Simulation summary

As2In3P (11-20) surface (P3m1), 4.3 Å film | PBE | electron affinity χ 3.58 eV
Al4As3Sb (Pmm2) | WC | calculated largest Eg near the Fermi energy 0.788 eV | calculated gap between the highest occupied and lowest unoccupied levels 0.788 eV
S4SnV (P2/m) | PBE+D3(BJ) | unit-cell parameter a 5.420 angstrom | cell parameter along the b axis 3.444 angstrom | unit cell dimension c 6.273 angstrom | D_calc 4.225 g/cm3 | mean nearest-neighbour distance 2.407 angstrom | β (conventional cell) 90.80 degrees
CLi (Immm) | r²SCAN | cell volume per atom 11.6 Å3/atom [measured: volume 11.99 Å³/atom (diffraction)]
HfN5Ti4 (001) surface (Immm), 7.6 Å film | PBEsol | surface energy 3.00 J m⁻²
orthorhombic PtSi (001) surface (Pnma), 9.0 Å film | PBE | DOS within ~0.2 eV of EF 0.395 states/eV per atom
AlGaIn2Te4 (P3m1) | HSE06 | calculated Eg 1.05 eV
hcp Rh (0001) surface, 6.5 Å film | rSCAN (remark: doubtful: it includes the strain energy of another functional's geometry) | surface energy 2.17 J m⁻²
BiIn (100) surface (P4/nmm), 7.3 Å film | PBE | vacuum work function 3.97 eV
IrSbTe (100) surface (Pca2_1), 12.8 Å film | PBE | valence band maximum below the vacuum level 4.77 eV
body-centered cubic Mo (111) surface, 5.4 Å film | PBEsol | DOS within ~0.2 eV of EF 1.265 states/eV per atom
GaIn2S3, 2D form | PBE (remark: doubtful) | electron affinity χ 4.50 eV
CFeRuTe (Pmn2_1), 2D form, 1 layer | PBE+D3(BJ) | calculated Eg 0.00 eV
BiPtY (F-43m), Vac_{Bi} (q = 0) center, 24-atom cell, from the pure elements | PET-OMat-S (machine-learned potential) | ΔEf 2.94 eV
SiSn (R3m), P_{Si} center (next to 4 Sn), 6.25% P | PBEsol | DOS within ~0.4 eV of EF 0.196 states/eV per atom
Mg2S3SeZn2 (P3m1), Mg_{i} (q = 0) center, 32-atom cell | HSE06@PBE | calculated largest Eg near the Fermi energy 1.288 eV | calculated gap between the highest occupied and lowest unoccupied levels 1.288 eV
Sc3In2N5 (I4/mmm), (110) surface, 6.9 Å film | r²SCAN | calculated minimum direct band gap 1.071 eV
beta-Zn2V2O7 (C2/m), (110) surface, 15.1 Å film | r²SCAN | valence band maximum below the vacuum level 7.73 eV
GeNi3PdSi3 (Pm) | PET-OMat-S (machine-learned potential) | bulk modulus B0 148 GPa
zinc blende HgS, Hg_{i} (q = 0) center, 32-atom cell, Hg-rich | r2SCAN+D3(BJ) (remark: doubtful: it includes the strain energy of another functional's geometry) | ΔEf 2.74 eV
N3NbTiZr (010) surface (Imm2), 6.6 Å film | PBEsol | DOS within ~0.2 eV of EF 0.405 states/eV per atom
FRb, (001)-oriented film, about 11 Å thick, with K for the outermost Rb | LDA | calculated Eg 5.38 eV
S3SeTaW (P3m1) | LDA+SOC | DOS within ~0.4 eV of EF 0.339 states/eV per atom
LiLaSnP2 (Pmmm), neutral Sn vacancy, 30-atom cell, from the pure elements | AM05 (remark: doubtful: it includes the strain energy of another functional's geometry) | ΔEf 0.15 eV
cubic InN (110) surface, 3.5 Å film | PET-MAD-S 1.6+D3(BJ) (machine-learned potential) | surface energy 1.43 J m⁻²
Cd2SSe (R-3m), neutral Se vacancy, 28-atom cell, from the pure elements | PET-OMat-S (machine-learned potential) | ΔEf 1.49 eV
cubic perovskite CaCsF3 | SevenNet-l3i5 (machine-learned potential) | bulk modulus B0 45 GPa [measured: bulk modulus 50.9 GPa (from measured elastic constants)]
WC-type AsTa (11-20) surface, 8.4 Å film | PBE | vacuum work function 4.29 eV
Hf4CN2 (I4/mmm), (100) surface, 11.2 Å film | LDA | DOS within ~0.2 eV of EF 0.490 states/eV per atom
AlGaIn2Mg2O8 (Pm) | r2SCAN+D4 | calculated Eg 2.74 eV
Hf2Se3Te (Cm) | vdW-DF-C09 (remark: doubtful: it includes the strain energy of another functional's geometry) | enthalpy of formation -1.24 eV/atom
CdS2Sn (110) surface (P4/mmm), 8.4 Å film | PBEsol | vacuum work function 4.01 eV